1. Ca3HfPd4 (P4/mmm, no. 123): DFT-r2SCAN average volume per atom 20.8 Å³ per atom
2. CsMo6Te7 (R-3, no. 148): r2SCAN+rVV10 average volume per atom 27.9 Å³ per atom
3. CaMnSiO4 (Cmcm, no. 63): r2SCAN+U average volume per atom 12.4 Å³ per atom
4. AgHg2F6 (P4_2/mnm, no. 136): DFT-r2SCAN average volume per atom 15.9 Å³ per atom
5. Zr5Au3 (P4/mmm, no. 123): DFT-r2SCAN average volume per atom 20.8 Å³ per atom
6. Ba2LaTeO6 (I4/m): DFT-r2SCAN average volume per atom 16.7 Å³ per atom
7. Zr2Al3 (P4/m, no. 83): DFT-r2SCAN average volume per atom 18.6 Å³ per atom
8. C15H14Cl2FNO3 (P-1, no. 2): r2SCAN+rVV10 average volume per atom 10.3 Å³ per atom
9. Mg2Pd3Ag (P4/mmm, no. 123): DFT-r2SCAN average volume per atom 15.7 Å³ per atom
10. Sr2BiF2 (I4/mmm): DFT-r2SCAN average volume per atom 23.8 Å³ per atom
11. Cs2LiCeBr6 (Fm-3m, no. 225): r2SCAN+U average volume per atom 35.8 Å³ per atom
12. Y6In2O (Fm-3m, no. 225): DFT-r2SCAN average volume per atom 25.4 Å³ per atom
13. Sc6MnNi5 (Pmma, no. 51): DFT-r2SCAN average volume per atom 16.2 Å³ per atom
14. HfIrGa (Pnma, no. 62): DFT-r2SCAN average volume per atom 16.9 Å³ per atom
15. La2CuSnSe5 (Cmc2_1, no. 36): r2SCAN+rVV10 average volume per atom 24.6 Å³ per atom
16. KLaAg2Sb2 (P-3m1, no. 164): r2SCAN+rVV10 average volume per atom 28.8 Å³ per atom
17. Y2FeSi (Amm2): DFT-r2SCAN average volume per atom 22.3 Å³ per atom
18. MnPt4Cu (P2_1/m, no. 11): DFT-r2SCAN average volume per atom 14.6 Å³ per atom
19. HgAl2Te3Se (P1): r2SCAN+rVV10 average volume per atom 30.6 Å³ per atom
20. ZnGaSn2 (P4/mmm): DFT-r2SCAN average volume per atom 22.0 Å³ per atom
21. ordered K0.5Na0.5PuBr4 (P2/m, no. 10): r2SCAN+rVV10 average volume per atom 35.0 Å³ per atom
22. Ca2MgZn4Ga3 (P-4m2, no. 115): DFT-r2SCAN average volume per atom 19.5 Å³ per atom
23. Rb3Sr2SbO6 (C2/m): DFT-r2SCAN average volume per atom 17.7 Å³ per atom
24. Nb3Co8Zn (R3m, no. 160): DFT-r2SCAN average volume per atom 12.7 Å³ per atom
25. PuB4O8 (C2/c): DFT-r2SCAN average volume per atom 8.5 Å³ per atom
26. ordered Cs0.5K0.5EuSb (P4mm, no. 99): r2SCAN+rVV10 average volume per atom 43.2 Å³ per atom
27. Pb2V2O5(SeO3)2 (P-1, no. 2): DFT-r2SCAN average volume per atom 14.1 Å³ per atom; vs lab value: volume = 14.04 Å³/atom (293 K, diffraction)
28. Ti3Bi (Pm-3n): DFT-r2SCAN average volume per atom 18.7 Å³ per atom
29. Cu2UI8 (C2/m, no. 12): r2SCAN+rVV10 average volume per atom 39.5 Å³ per atom
30. ZnInF4 (P1): DFT-r2SCAN average volume per atom 12.4 Å³ per atom
31. TaZn12 (I4/mmm): DFT-r2SCAN average volume per atom 14.1 Å³ per atom
32. (NH4)2SO4 (Pnma, no. 62): r2SCAN+rVV10 average volume per atom 8.1 Å³ per atom; vs lab value: volume = 8.27 Å³/atom (298 K, diffraction)